Calculated properties

DFT-r2SCAN gives ZnRh3Mg4 (I4/mmm) a per-atom electron population of the occupied Rh(4d) states of 8.9, a centroid of the occupied Rh 4d PDOS (EF = 0) of -2.00 eV, a per-atom electron population of the occupied Zn(3d) states of 10 and a centroid of the occupied Zn 3d PDOS (EF = 0) of -7.62 eV.

r2SCAN+rVV10 gives La2GeI2 (R-3m) an electron eff. mass (ab plane) of 0.32 mₑ.

r2SCAN+rVV10 shifted to the HSE06 gap predicts that BiI3 (P-31m) has a RI (long-wavelength limit) of 2.63, an electronic contribution to the dielectric constant of 6.90, a refractive index n (λ = 589 nm) of 2.95, a birefringence in the long-wavelength limit of 0.064, a birefringence Δn at 589 nm of 0.118 and a V-number of 5.8. Measurements on BiI3 (R-3) find a refractive index of 3.13 (single crystal, at 1000 nm), an electronic permittivity of 7.1 (in the basal plane) and a size of the birefringence of 0.22 (single crystal, at 1200 nm, 295 K, uniaxial negative).

r2SCAN+rVV10 gives VKS3 (P21/m) an EFG Vzz (K) of 0.92 ×10²¹ V/m², a ηQ(K) of 0.76, a magnitude of CQ(K) of 1.34 MHz, a highest NQR transition frequency for K of 0.731 MHz, an EFG Vzz (V) of -1.37 ×10²¹ V/m² and a ηQ(V) of 0.98.

DFT-r2SCAN predicts that La2Y3Pd2 (C2/m) has a stiffness matrix element C46 of 0.7 GPa.

r2SCAN with spin–orbit coupling gives C18H13N3O3 (P-1) a SOC-induced valence-band spin splitting of 0.00 meV, a k-linear spin-splitting coefficient of the valence band of 0.00 eV Å, a spin splitting ΔCB of 0.00 meV and a SOC-induced spin-splitting parameter α (conduction band) of 0.00 eV Å.

DFT-r2SCAN gives CdPbO3 (Pnma) a mean net atomic charge of Pb from Bader analysis of 2.14 e, a mean net atomic charge of Cd from Bader analysis of 1.32 e and a mean net atomic charge of O from Bader analysis of -1.15 e.

DFT-r2SCAN predicts that In2Au4AgBa (R-3m) has an enthalpy of formation of -0.4 eV per atom.